Simulation summary

| Formula | Symmetry | Theory | Result | measured |
|---|---|---|---|---|
| cubic ordered In0.75Ga0.25Sb | P-43m, #215 | r2SCAN+rVV10 | average linear CTE at 100 K 3.3 ppm/K; average linear CTE at 200 K 5.3 ppm/K; average linear CTE at 300 K 5.8 ppm/K; average linear CTE at 400 K 6.0 ppm/K; average linear CTE at 500 K 6.1 ppm/K; average linear CTE at 700 K 6.1 ppm/K | - |
| tetragonal GeS2 (germanium disulfide) | I-42d, #122 | r2SCAN meta-GGA | average linear CTE at 100 K 7.7 ppm/K; average linear CTE at 200 K 10.4 ppm/K; average linear CTE at 300 K 11.5 ppm/K; average linear CTE at 400 K 11.9 ppm/K; average linear CTE at 500 K 12.2 ppm/K; average linear CTE at 700 K 12.4 ppm/K | GeS2 (amorphous): linear thermal expansion coefficient = 7 10⁻⁶/K |
| chalcopyrite CuGaSe2 | I-42d | r2SCAN meta-GGA | average linear CTE at 100 K 5.6 ppm/K; average linear CTE at 200 K 8.9 ppm/K; average linear CTE at 300 K 9.8 ppm/K; average linear CTE at 400 K 10.1 ppm/K; average linear CTE at 500 K 10.2 ppm/K; average linear CTE at 700 K 10.4 ppm/K | linear thermal expansion coefficient = 13 10⁻⁶/K (chalcopyrite, along a) |
| Y4C3 | I-43d | r2SCAN meta-GGA | average linear CTE at 100 K 6.5 ppm/K; average linear CTE at 200 K 8.8 ppm/K; average linear CTE at 300 K 9.6 ppm/K; average linear CTE at 400 K 10.0 ppm/K; average linear CTE at 500 K 10.2 ppm/K; average linear CTE at 700 K 10.4 ppm/K | - |
| tetragonal AgCuAl2Te4 | I-4, #82 | r2SCAN+rVV10 | average linear CTE at 100 K 4.5 ppm/K; average linear CTE at 200 K 7.1 ppm/K; average linear CTE at 300 K 7.9 ppm/K; average linear CTE at 400 K 8.2 ppm/K; average linear CTE at 500 K 8.4 ppm/K; average linear CTE at 700 K 8.5 ppm/K | - |
| MnFeGe | P-3m1 | r2SCAN meta-GGA | average linear CTE at 100 K 13.0 ppm/K; average linear CTE at 200 K 17.9 ppm/K; average linear CTE at 300 K 19.1 ppm/K; average linear CTE at 400 K 19.6 ppm/K; average linear CTE at 500 K 19.8 ppm/K | - |
| β-copper niobate | - | r2SCAN meta-GGA | average linear CTE at 100 K 3.0 ppm/K; average linear CTE at 200 K 5.2 ppm/K; average linear CTE at 300 K 6.3 ppm/K; average linear CTE at 400 K 6.9 ppm/K; average linear CTE at 500 K 7.2 ppm/K; average linear CTE at 700 K 7.5 ppm/K | - |
| tetragonal ZrCuGe2 | P4/nmm, #129 | r2SCAN meta-GGA | average linear CTE at 1000 K 11.8 ppm/K | - |
| C40 tantalum disilicide | P6222, #180 | r2SCAN meta-GGA | average linear CTE at 1000 K 8.2 ppm/K; average linear CTE at 1300 K 8.2 ppm/K | - |
| orthorhombic LaMg2Pd | Cmcm, #63 | r2SCAN meta-GGA | average linear CTE at 100 K 10.6 ppm/K; average linear CTE at 200 K 13.8 ppm/K; average linear CTE at 300 K 14.6 ppm/K; average linear CTE at 400 K 15.0 ppm/K; average linear CTE at 500 K 15.2 ppm/K; average linear CTE at 700 K 15.4 ppm/K | - |
| hexagonal MoRu3 | P63/mmc, #194 | r2SCAN meta-GGA | average linear CTE at 1000 K 7.6 ppm/K; average linear CTE at 1300 K 7.7 ppm/K | - |
| V3Co | Pm-3n | r2SCAN meta-GGA | average linear CTE at 1000 K 7.7 ppm/K; average linear CTE at 1300 K 7.8 ppm/K | - |
| langasite-type Sr3Fe3NbSi2O14 | - | r2SCAN+U | average linear CTE at 200 K 4.8 ppm/K; average linear CTE at 300 K 6.1 ppm/K; average linear CTE at 400 K 6.8 ppm/K; average linear CTE at 500 K 7.2 ppm/K; average linear CTE at 700 K 7.6 ppm/K; average linear CTE at 1000 K 7.8 ppm/K | - |
| sulvanite-type copper tantalum sulfide | - | r2SCAN meta-GGA | average linear CTE at 100 K 8.7 ppm/K; average linear CTE at 200 K 13.2 ppm/K; average linear CTE at 300 K 14.4 ppm/K; average linear CTE at 400 K 14.8 ppm/K; average linear CTE at 500 K 15.0 ppm/K; average linear CTE at 700 K 15.2 ppm/K | - |
| orthorhombic LaSi3N5 | P212121, #19 | r2SCAN meta-GGA | average linear CTE at 100 K 1.9 ppm/K; average linear CTE at 200 K 3.1 ppm/K; average linear CTE at 300 K 4.1 ppm/K; average linear CTE at 400 K 4.7 ppm/K; average linear CTE at 500 K 5.2 ppm/K; average linear CTE at 700 K 5.7 ppm/K | - |
| tetragonal barium molybdate | - | r2SCAN meta-GGA | average linear CTE at 100 K 8.1 ppm/K; average linear CTE at 200 K 10.6 ppm/K; average linear CTE at 300 K 11.5 ppm/K; average linear CTE at 400 K 11.9 ppm/K; average linear CTE at 500 K 12.2 ppm/K; average linear CTE at 700 K 12.4 ppm/K | linear thermal expansion coefficient = 8.53 10⁻⁶/K (powder, 298 to 1273 K, high-temperature X-ray diffraction) |
| cubic Ca6HfO8 | Fm-3m, #225 | r2SCAN meta-GGA | average linear CTE at 100 K 4.4 ppm/K; average linear CTE at 200 K 9.2 ppm/K; average linear CTE at 300 K 11.1 ppm/K; average linear CTE at 400 K 11.9 ppm/K; average linear CTE at 500 K 12.3 ppm/K; average linear CTE at 700 K 12.6 ppm/K | - |
| triclinic magnesium pyrovanadate | - | r2SCAN meta-GGA | average linear CTE at 100 K 5.4 ppm/K; average linear CTE at 200 K 10.3 ppm/K; average linear CTE at 300 K 12.4 ppm/K; average linear CTE at 400 K 13.4 ppm/K; average linear CTE at 500 K 13.9 ppm/K; average linear CTE at 700 K 14.4 ppm/K | - |
| hexagonal CoRu3 | P-6m2, #187 | r2SCAN meta-GGA | average linear CTE at 100 K 5.1 ppm/K; average linear CTE at 200 K 7.8 ppm/K; average linear CTE at 300 K 8.5 ppm/K; average linear CTE at 400 K 8.9 ppm/K; average linear CTE at 500 K 9.0 ppm/K; average linear CTE at 700 K 9.2 ppm/K | - |
| C12A7 electride (Ca6Al7O16) | - | r2SCAN meta-GGA | average linear CTE at 100 K 1.6 ppm/K; average linear CTE at 200 K 4.0 ppm/K; average linear CTE at 300 K 5.4 ppm/K; average linear CTE at 400 K 6.2 ppm/K; average linear CTE at 500 K 6.7 ppm/K; average linear CTE at 700 K 7.2 ppm/K | - |
| zinc-blende InAs | F-43m | r2SCAN+rVV10 | average linear CTE at 100 K 2.1 ppm/K; average linear CTE at 200 K 4.3 ppm/K; average linear CTE at 300 K 4.9 ppm/K; average linear CTE at 400 K 5.1 ppm/K; average linear CTE at 500 K 5.3 ppm/K; average linear CTE at 700 K 5.4 ppm/K | linear thermal expansion coefficient = 4.5 10⁻⁶/K (zincblende, 300 K) |
| orthorhombic-I hafnium oxide | - | r2SCAN meta-GGA | average linear CTE at 1000 K 7.3 ppm/K; average linear CTE at 1300 K 7.4 ppm/K | - |
| hexagonal VSe (vanadium monoselenide) | P63/mmc, #194 | r2SCAN meta-GGA | average linear CTE at 1000 K 11.9 ppm/K | - |
| C40 titanium disilicide | - | r2SCAN meta-GGA | average linear CTE at 100 K 3.6 ppm/K; average linear CTE at 200 K 8.0 ppm/K; average linear CTE at 300 K 9.6 ppm/K; average linear CTE at 400 K 10.2 ppm/K; average linear CTE at 500 K 10.6 ppm/K; average linear CTE at 700 K 10.9 ppm/K | TiSi2 (Fddd): linear thermal expansion coefficient = 12.5 10⁻⁶/K |